DFT results

1. ZnGaSnSb3 (space group Imm2): PET-OMat-S (machine-learned potential) volume per atom 32.0 Å³ per atom
2. MgZn6Se6Te (space group R3m): GGA-PBEsol volume per atom 23.6 Å³ per atom
3. cubic TaC: DFT-LDA volume per atom 10.7 Å³ per atom [experiment: volume = 11.04 Å³/atom (diffraction)]
4. In2CdF4 (space group I4/mmm), +1.2% biaxial strain in the (001) plane: PBEsol0 calculated band gap 1.86 eV